Q: What does r2SCAN+rVV10 give for ScPd2Pb intermetallic (Fm-3m)?
A: The near-Fermi-level density of states (DOS, window half-width ≈ 0.2 eV) is 0.455 states/eV per atom and the mean Fermi speed is 5.790 10⁵ m/s.

Task: estimate the DFT-r2SCAN result for a (1 1 0) slab of TiFe2Al intermetallic (Fm-3m) (8.1 Å thick) (remark: doubtful).
Answer: near-Fermi-level density of states (DOS, window half-width ≈ 0.2 eV) 0.622 states/eV per atom, degree of spin polarisation around E_F -28.44 % and largest atomic spin magnetic moment 2.481 Bohr magnetons

Task: estimate the HISS result for HfTi2Al4 intermetallic (I4/mmm).
Answer: near-Fermi-level density of states (DOS, window half-width ≈ 0.2 eV) 0.460 states/eV per atom

Q: What does DFT-HSE06 give for a slab cut parallel to the (001) plane of TaPt2 intermetallic (roughly 10 Å in thickness, outermost Pt sites occupied by Pd)?
A: The near-Fermi-level density of states (DOS, window half-width ≈ 0.2 eV) is 0.571 states/eV per atom.

Task: estimate the DFT-PBEsol result for a (0 0 1) slab of YCo4Sn2Ge4 (yttrium cobalt tin germanide) (I-42m) (4.2 Å thick).
Answer: near-Fermi-level density of states (DOS, window half-width ≈ 0.2 eV) 0.705 states/eV per atom

Task: estimate the DFT-HSE06 result for a slab cut parallel to the (10-11) plane of LaCu2P2 (lanthanum copper phosphide) (thickness t ≈ 12 Å (ordered-cell indices), Gd substitution at the outermost La sites).
Answer: near-Fermi-level density of states (DOS, window half-width ≈ 0.2 eV) 0.391 states/eV per atom, degree of spin polarisation around E_F -0.53 % and largest atomic spin magnetic moment 7.075 Bohr magnetons

Task: estimate the MGGAC result for the (110) surface of Y3Au2Zn (P4/mmm) (12.6 Å film).
Answer: near-Fermi-level density of states (DOS, window half-width ≈ 0.2 eV) 0.725 states/eV per atom

Task: estimate the DFT-r2SCAN result for a (1 0 0) slab of Ta5Mo intermetallic (C2/m) (19.6 Å thick).
Answer: near-Fermi-level density of states (DOS, window half-width ≈ 0.2 eV) 0.906 states/eV per atom

Q: What does DFT-r2SCAN give for a (1 1 0) slab of Mg4Sc3Ag intermetallic (P4/mmm) (4.9 Å thick)?
A: The near-Fermi-level density of states (DOS, window half-width ≈ 0.2 eV) is 1.261 states/eV per atom.

Task: estimate the DFT (LDA) result for a (11-20) slab of Ta2CN (P3m1) (6.5 Å thick).
Answer: near-Fermi-level density of states (DOS, window half-width ≈ 0.2 eV) 0.451 states/eV per atom

Q: What does DFT-HSE06 give for the (100) surface of CaPt2GaSi (P4/nmm) (4.1 Å film) (remark: doubtful)?
A: The near-Fermi-level density of states (DOS, window half-width ≈ 0.2 eV) is 0.406 states/eV per atom.

Q: What does DFT-HSE06 give for the (010) surface of YPt2In (P21/m) (8.7 Å film)?
A: The near-Fermi-level density of states (DOS, window half-width ≈ 0.2 eV) is 0.344 states/eV per atom.

Task: estimate the DFT-HSE06 result for a (10-10) slab of HfMo2N3 (hafnium molybdenum nitride) (P6322) (13.0 Å thick).
Answer: near-Fermi-level density of states (DOS, window half-width ≈ 0.2 eV) 0.241 states/eV per atom

Task: estimate the DFT-PBEsol result for ScRh4Ga3 intermetallic (R-3m).
Answer: near-Fermi-level density of states (DOS, window half-width ≈ 0.2 eV) 0.297 states/eV per atom, shear modulus (VRH average) 80.53 GPa, isotropic Young's modulus in the Voigt–Reuss–Hill (VRH) scheme 212.7 GPa, c11 308.8 GPa, c12 149.0 GPa and c13 132.6 GPa

Task: estimate the vdW-DF-cx result for a (1 0 0) slab of TiIrAl2 intermetallic (I-4m2) (9.7 Å thick).
Answer: near-Fermi-level density of states (DOS, window half-width ≈ 0.2 eV) 0.627 states/eV per atom

Q: What does r2SCAN+rVV10 give for a (0 0 1) slab of FeIr2 intermetallic (C2/m) (12.1 Å thick) (remark: not the ground state)?
A: The near-Fermi-level density of states (DOS, window half-width ≈ 0.2 eV) is 0.971 states/eV per atom, the degree of spin polarisation around E_F is -4.35 % and the largest atomic spin magnetic moment is 3.367 Bohr magnetons.

Task: estimate the HSEsol result for a (1 0 0) slab of Sc2MnRh3 intermetallic (Cmmm) (8.7 Å thick).
Answer: near-Fermi-level density of states (DOS, window half-width ≈ 0.2 eV) 0.336 states/eV per atom, degree of spin polarisation around E_F -14.52 % and largest atomic spin magnetic moment 4.515 Bohr magnetons

Q: What does DFT-PBEsol give for a (1 1 0) slab of Mg5AgIn4 intermetallic (P4/mmm) (9.2 Å thick)?
A: The near-Fermi-level density of states (DOS, window half-width ≈ 0.2 eV) is 0.430 states/eV per atom.

Task: estimate the DFT-PBEsol result for rock salt yttrium antimonide (Fm-3m).
Answer: near-Fermi-level density of states (DOS, window half-width ≈ 0.2 eV) 0.150 states/eV per atom

Task: estimate the DFT-PBEsol result for a (1 0 0) slab of Sn2HgBi2 intermetallic (P4/mbm) (8.6 Å thick) (remark: doubtful).
Answer: near-Fermi-level density of states (DOS, window half-width ≈ 0.2 eV) 0.475 states/eV per atom

Task: estimate the rVV10 result for a (1 0 0) slab of CaRhSiN (P4/nmm) (5.8 Å thick).
Answer: near-Fermi-level density of states (DOS, window half-width ≈ 0.2 eV) 0.319 states/eV per atom

Task: estimate the LDA (VWN) result for a (1 1 0) slab of MnCoPtAl intermetallic (F-43m) (4.2 Å thick).
Answer: near-Fermi-level density of states (DOS, window half-width ≈ 0.2 eV) 0.809 states/eV per atom and largest atomic spin magnetic moment 3.602 Bohr magnetons

Q: What does vdW-DF3-opt1 give for LaPd2Ga intermetallic (P63/mmc)?
A: The near-Fermi-level density of states (DOS, window half-width ≈ 0.2 eV) is 0.526 states/eV per atom.

In the lab, Mn3N2 (I4/mmm) shows an ordered moment of 3.4 μB (for Mn, 11 K, neutron powder diffraction).
Task: estimate the DFT-r2SCAN result for manganese(II) nitride (R-3c).
Answer: near-Fermi-level density of states (DOS, window half-width ≈ 0.2 eV) 0.683 states/eV per atom, degree of spin polarisation around E_F 43.76 % and largest atomic spin magnetic moment 3.058 Bohr magnetons

Task: estimate the DFT-HSE06 result for Zr2Ga intermetallic (P63/mmc).
Answer: near-Fermi-level density of states (DOS, window half-width ≈ 0.2 eV) 0.720 states/eV per atom

Task: estimate the DFT-r2SCAN result for the (110) surface of ZrNb3C2N2 (P4/mmm) (8.9 Å film) (remark: doubtful).
Answer: near-Fermi-level density of states (DOS, window half-width ≈ 0.2 eV) 0.397 states/eV per atom

Task: estimate the DFT (LDA) result for a (1 0 0) slab of CeOs2Si2 (cerium osmium silicide) (I4/mmm) (4.2 Å thick) (remark: doubtful).
Answer: near-Fermi-level density of states (DOS, window half-width ≈ 0.2 eV) 0.875 states/eV per atom

Q: What does DFT-r2SCAN give for a (1 1 0) slab of Ti3Fe4Ga intermetallic (P4/mmm) (6.2 Å thick) (remark: doubtful)?
A: The near-Fermi-level density of states (DOS, window half-width ≈ 0.2 eV) is 0.833 states/eV per atom, the degree of spin polarisation around E_F is -36.83 % and the largest atomic spin magnetic moment is 2.214 Bohr magnetons.

Task: estimate the DFT-r2SCAN result for a slab cut parallel to the (100) plane of RuCoNiAl intermetallic (roughly 7 Å in thickness, outermost Al sites occupied by Pt).
Answer: near-Fermi-level density of states (DOS, window half-width ≈ 0.2 eV) 0.809 states/eV per atom, degree of spin polarisation around E_F -30.50 % and largest atomic spin magnetic moment 2.016 Bohr magnetons

Q: What does DFT-r2SCAN give for a (11-20) slab of LaIrAs2 (lanthanum iridium arsenide) (R-3m) (4.1 Å thick)?
A: The near-Fermi-level density of states (DOS, window half-width ≈ 0.2 eV) is 0.755 states/eV per atom.

Q: What does DFT-r2SCAN give for a slab cut parallel to the (110) plane of Mg3PdZn intermetallic (thickness t ≈ 9 Å (ordered-cell indices), Al substitution at the outermost Mg sites)?
A: The near-Fermi-level density of states (DOS, window half-width ≈ 0.2 eV) is 0.326 states/eV per atom.

Task: estimate the N12 result for a (0 1 0) slab of La2GaAl5 intermetallic (Amm2) (9.9 Å thick) (remark: doubtful).
Answer: near-Fermi-level density of states (DOS, window half-width ≈ 0.2 eV) 0.644 states/eV per atom